Calculated properties

| Crystal | Space group | Case | Method | Remark | Volume [Å³/atom] | measured |
|---|---|---|---|---|---|---|
| trigonal MoZrN2 | P312, no. 149 | - | r²SCAN-L | - | 11.2 | - |
| rhombohedral Zn3La3Si2Ge | R32, no. 155 | - | PBEsol | - | 22.0 | - |
| orthorhombic PtNb4 | Fmmm, no. 69 | - | r2SCAN | - | 17.4 | - |
| monoclinic SnS (tin monosulfide) | P21/m, no. 11 | - | LDA | - | 22.4 | SnS (Pnma): volume 24.54 Å³/atom (diffraction) |
| tetragonal TiHf2SiO8 | I-4m2, no. 119 | at p = 9 GPa | TM | - | 11.0 | - |
| orthorhombic Fe4W | Fmmm, no. 69 | - | PBEsol | doubtful: it relaxed to a cell whose proportions differ from the given one's by over 8% | 11.9 | - |
| monoclinic NiCu2SiO4 | P2/m, no. 10 | uniaxial strain ε = +0.8% along [001] | AM05+U | - | 9.8 | - |
| orthorhombic ordered Sn0.25Si0.75 | Pmn21, no. 31 | - | PBEsol | - | 23.2 | - |
| orthorhombic ordered Sc0.625In0.375N | Pmmm, no. 47 | - | r2SCAN | - | 11.9 | - |
| Ba2CuAuO4 | P4/mmm | -2% biaxial strain in the (100) plane | PBEsol | - | 16.0 | - |
| rhombohedral BiLuO3 | R-3, no. 148 | at p = 8 GPa | PET-OMAD-S (machine-learned potential) | - | 13.4 | - |
| monoclinic HfZn2O4 | C2/m, no. 12 | -0.5% (010) biaxial strain | r²SCAN+D3(BJ)-ATM | - | 12.5 | - |
| orthorhombic Pd2TaTiSi2 | Amm2, no. 38 | - | PBEsol | - | 14.9 | - |
| orthorhombic NaHF2 (sodium bifluoride) | Pnnm, no. 58 | - | SevenNet-l3i5 (machine-learned potential) | - | 11.6 | NaHF2 (R-3m): volume 11.98 Å³/atom (diffraction) |
| tetragonal ordered Sc0.2Ga0.8N | I-4m2, no. 119 | - | LDA | - | 11.6 | - |
| Sc6In2O | Fm-3m | - | MACE-MPA-0 (machine-learned potential) | - | 20.4 | - |